C18H10Cl2O2S2 (space group P-1) / HSE06+D3 / computed band gap Eg 2.1 eV; vs measured: optical gap 2.08 eV (295 K, optical spectroscopy)